First-principles data

[PBE] Sn2Pb7Si in R3m, No. 160: formation energy = 0.27 eV/atom
[LDA] Fe2CoNi in Pmmm, No. 47: net magnetization = 1.14 μB per atom
[r2SCAN] Rb2CaH4 in I4/mmm, No. 139: lattice parameter a = 4.484 Å, lattice parameter c = 14.78 Å, crystal density = 2.403 g/cm3, mean nearest-neighbour distance = 2.449 Å, minimum first-shell coordination distance d_min of Rb = 2.901 Å, maximum distance from Rb to its first-shell neighbors = 3.173 Å; vs expt.: a = 4.498, c = 14.829 Å (293 K, neutron powder diffraction)
[PBE+D3] Pb2CGe in Pmn2_1, No. 31 (remark: doubtful: it includes the strain energy of another functional's geometry): formation energy = 0.96 eV/atom
[LAK] TaRuCo2 in P4/mmm, No. 123, strained +3% in shear between [001] and [110]: mean density of states in a window of roughly ±0.2 eV centred on E_F = 0.844 states/eV per atom, average Fermi velocity = 3.369 10⁵ m/s, strain energy E_s = 6.432 meV/atom, stress in shear = 5.207 GPa
[MACE-MPA-0 (machine-learned potential)] MoZrN2 in P6_3/mmc, No. 194: formation energy = -0.80 eV/atom
[PBE] Ba2Au3Sb3O8 in R32, No. 155, under 7.5 GPa: lattice parameter a = 8.881 Å, lattice parameter c = 10.94 Å, crystal density = 9.056 g/cm3, mean nearest-neighbour distance = 2.260 Å, maximum distance from Sb to its first-shell neighbors = 2.251 Å, volume strain ε_V = -6.489 %
[PET-OMAD-S (machine-learned potential)] epsilon-NbN in P63/mmc: formation energy = -1.16 eV/atom; vs expt.: NbN (phase not stated): formation enthalpy = -56.2 kcal/mol (298 K)
[PBEsol] SrCd2As2 in P-3m1, No. 164 (remark: without LO-TO splitting): top zone-centre optical mode = 170 cm⁻¹
[LDA] Hf2W2N5 in C2/m, No. 12, +4.5% isotropic strain within the (001) plane: mean density of states in a window of roughly ±0.2 eV centred on E_F = 0.260 states/eV per atom, strain energy E_s = 74.44 meV/atom, average in-plane normal stress (+ tensile, − compressive) = 22.67 GPa
[GFN1-xTB (tight binding)] BP, 2D form: lowest Γ-point phonon frequency excluding acoustic modes (imaginary reported as negative) = -232.4 cm⁻¹
[WC] AuBiSn2O6 in Pmm2, No. 25 (remark: doubtful: it includes the strain energy of another functional's geometry): formation energy = -1.03 eV/atom
[PBEsol] MgCdTe2 in I-42d, No. 122, +1% axial strain in the [001] direction: lowest Γ-point phonon frequency excluding acoustic modes (imaginary reported as negative) = 39.52 cm⁻¹, direction-averaged optical dielectric constant = 6.913, direction-averaged n(0) = 2.629
[PBEsol] CsCl-type RuSi in Pm-3m, +3% biaxial strain in the (110) plane, other dimensions held (remark: without LO-TO splitting): top zone-centre optical mode = 225 cm⁻¹
[r2SCAN] HfOsSi in P-62m, No. 189, +1.2% axial strain in the [11-20] direction: strain energy E_s = 2.198 meV/atom, uniaxial stress (tension positive) = 3.802 GPa
[PBEsol] monoclinic HfO2: structural energy difference relative to the Pca21 form = -19.67 meV/atom
[r2SCAN] RhSn in P213, +1% uniaxial strain along [110] (remark: doubtful): mean density of states in a window of roughly ±0.2 eV centred on E_F = 0.231 states/eV per atom
[SevenNet-l3i5 (machine-learned potential)] Cd4CF4 in I4/mmm, No. 139: volume per atom = 14.3 A^3/atom
[vdW-DF-cx] HfZrN in Cmmm, No. 65, +1% axial strain in the [010] direction: calculated VBM–CBM gap = 0.00 eV
[PBE] hcp Cu in P6_3/mmc, No. 194: mean density of states in a window of roughly ±0.2 eV centred on E_F = 0.334 states/eV per atom, average Fermi velocity = 9.582 10⁵ m/s, ΔE vs. FCC = 6.68 meV/atom
[BLYP] Sc6InN7 in R-3m, No. 166, under 6 GPa: harmonic mean of the directional hole effective masses = 0.391 m0
[PBE] WGeSiO6 in P2, No. 3, +1.5% axial strain in the [001] direction: lattice parameter a = 4.698 Å, b-axis lattice constant = 6.435 Å, lattice parameter c = 5.419 Å, crystal density = 4.248 g/cm3, mean nearest-neighbour distance = 1.706 Å, minimum first-shell coordination distance d_min of Si = 1.639 Å
[revPBE] ScInO3 in R32, No. 155, +2% isotropic strain within the (0001) plane: electron effective mass = 0.35 m0
[r2SCAN+D3(BJ)-ATM] Th2Ag in I4/mcm, No. 140: mean density of states in a window of roughly ±0.2 eV centred on E_F = 1.178 states/eV per atom
[revPBE] Sc5Al3N8 in Pm, Pm order with 33% unlike pairs: calculated min. direct gap = 0.507 eV
[PBE] Al5P4As in I-4: harmonic mean of the directional hole effective masses = 0.331 m0
[LDA] KBBF (KBe2BO3F2), -1.5% isotropic strain within the (0001) plane: electron effective mass = 0.59 m0
[rSCAN] HfZr4CN4 in R3m, No. 160, +3% isotropic strain within the (0001) plane: mean density of states in a window of roughly ±0.2 eV centred on E_F = 0.298 states/eV per atom
[PET-OMat-S (machine-learned potential)] hcp Co in P6_3/mmc, No. 194, under 10 GPa: volume per atom = 9.8 A^3/atom; vs expt.: Co (P63/mmc) at ambient pressure: volume = 11.07 Å³/atom (diffraction)
[PBEsol] CoFePt2 in P4/mmm, No. 123 (remark: not the ground state): formation energy = -0.11 eV/atom
[LDA] Mn2SSe in C2/m, -0.8% uniaxial strain along [001]: calculated VBM–CBM gap = 0.00 eV
[BLYP] SrHfSi3O9 in P-6c2, No. 188: formation energy = -3.12 eV/atom